DFT results

According to M06-SX, Mn2CoZn in F-43m (remark: not the ground state) has a largest spin moment on one atom of 4.217 μB.
At the r2SCAN level, BaCuBiS3 in P21/m shows a shortest distance from S to its first shell of neighbours of 2.364 Å and a longest distance from S to its first shell of neighbours of 3.204 Å.
At the OFR2 level, Ta2Co in I4/mcm (uniaxially strained by +1.6% along [001]) (remark: doubtful: the average over energy may be far from the value at the Fermi level itself, and can even change the other way) shows a density of states within about 0.2 eV of the Fermi level of 0.904 states/eV per atom.
At the r2SCAN level, Pb3ZrTi2O9 in Cmmm (at 6 GPa) shows a calculated band gap of 2.43 eV.
According to MACE-MPA-0 (machine-learned potential), Ba4PbO5 in I4/m has an elastic constant C44 of 31.49 GPa, a Poisson's ratio (Hill average) of 0.288, a longitudinal speed of sound in a polycrystal of 4.178 km/s, a transverse speed of sound in a polycrystal of 2.279 km/s and an elastic Debye temperature of 273.6 K.
At the r2SCAN level, Sn2GePb5 in Amm2 shows a formation energy of 0.17 eV/atom.
According to r2SCAN+D3(BJ), stibnite Sb2S3 in Pnma (+1.5% biaxial strain in the (100) plane, other dimensions held) has a hole mass (harmonic mean over directions) of 0.688 m_e, an energy relative to the unstrained cell of 3.051 meV/atom and a mean in-plane stress, positive in tension of 1.351 GPa.
According to r2SCANh, BaRuO4 in I41/amd has a net magnetic moment of 0.00 μB/atom.
At the HSE06 level, CaTeSe2 in P4mm shows a calculated band gap of 0.00 eV.
At the PBEsol level, Sc2Rh4ZnPb in R-3m shows an elastic constant C33 of 277.0 GPa, an elastic constant C44 of 66.45 GPa, a Poisson's ratio (Hill average) of 0.311, a longitudinal speed of sound in a polycrystal of 5.080 km/s, a transverse speed of sound in a polycrystal of 2.659 km/s and an elastic Debye temperature of 354.2 K.
According to r2SCAN, YSc2In2N5 in R3m has a mean electron effective mass of 0.58 m_e.
According to GW (G0W0 from PBE), NaOH in R3m has a calculated band gap of 6.43 eV.
According to HSE06, tetragonal LaOF has a calculated smallest direct gap of 6.497 eV.
According to Stillinger-Weber (force field), zinc blende CdS (uniaxially strained by +2% along [110]) has an energy relative to the unstrained cell of 3.147 meV/atom and a uniaxial stress, positive in tension of 2.015 GPa.
At the PBEsol level, Li2MgCdSb2 in P-4m2 (on the lattice of Li2MgCdBi2) shows a hole mass (harmonic mean over directions) of 0.137 m_e, a shear modulus (Hill average) of 22.96 GPa, a Young's modulus (Hill average) of 54.67 GPa, an elastic constant C11 of 62.46 GPa and an elastic constant C12 of 9.85 GPa.
According to PBEsol, Pb2Cd3SnS6 in P3m1 has a formation energy of -0.52 eV/atom.
At the PBEsol+DMFT level, CsMnFeO6 in P312 shows a largest lasting moment of a d shell in the paramagnet of 2.367 μB and a largest instantaneous moment of a d shell of 2.784 μB.
According to PBE0, La2Sn2O7 pyrochlore (uniaxially strained by -3% along [001]) has a calculated smallest direct gap of 5.082 eV. In the lab, unstrained La2Sn2O7 (pyrochlore, Fd-3m) shows a band gap of 4.5 eV.
At the AM05 level, BaNbS3 in Pm-3m (biaxial ε∥ = +0.5%, (001) plane) shows a volume of 22.9 Å³/atom.
According to SevenNet-0 (machine-learned potential), CuCdF5 in C2/m (remark: without LO-TO splitting) has a highest zone-center phonon frequency of 485 cm-1.
According to MACE-MPA-0+D3(BJ) (machine-learned potential), C9H8BrNO2 in P-1 (pressure: 4 GPa) (remark: doubtful: it relaxed to a cell whose proportions differ from the given one's by over 8%) has a volume of 9.3 Å³/atom. When C9H8BrNO2 (P-1) at ambient pressure is measured, the volume is 11.08 Å³/atom (296 K, diffraction).
At the r2SCAN level, MnFePtNi5 in Amm2 shows a formation energy of -0.24 eV/atom.
At the LAK level, Ge5Si2 in R3m (pressure: 4.5 GPa) shows a hole mass (harmonic mean over directions) of 0.151 m_e.
At the N12 level, V2ZnO in Cmcm (on the lattice of Ti2ZnO) shows a density of states within about 0.2 eV of the Fermi level of 0.736 states/eV per atom.
At the PBEsol level, L12 TiPd3 (biaxial ε∥ = +1.2%, (111) plane) shows a calculated band gap of 0.00 eV.
According to PBEsol, BaCr3O4 in Cmmm (on the lattice of BaMn3O4) has a net magnetic moment of 1.30 μB/atom.
At the rigid-ion Morse (force field) level, Ba2SnGeO6 in P4/mmm shows a volume of 13.0 Å³/atom.
At the PET-OMAD-S (machine-learned potential) level, Hg5BeSe5Te in Pmm2 (remark: without LO-TO splitting) shows a highest zone-center phonon frequency of 438 cm-1.
At the r2SCAN level, D019 Ti3Sn in P63/mmc (biaxial ε∥ = -2%, (0001) plane) shows a strain normal to the (0001) plane of 1.209 %.
According to HSE06, RbCuMnTe2 in I-4m2 (uniaxially strained by +1.2% along [001]) has a largest spin moment on one atom of 4.449 μB, an energy relative to the unstrained cell of 0.308 meV/atom and a uniaxial stress, positive in tension of 0.343 GPa.
At the PBEsol level, CaCdPH in R-3m shows a mean electron effective mass of 0.49 m_e.
At the HISS level, Ta3W3Mo2 in Immm (uniaxially strained by -1.2% along [001]) shows a volume of 16.3 Å³/atom.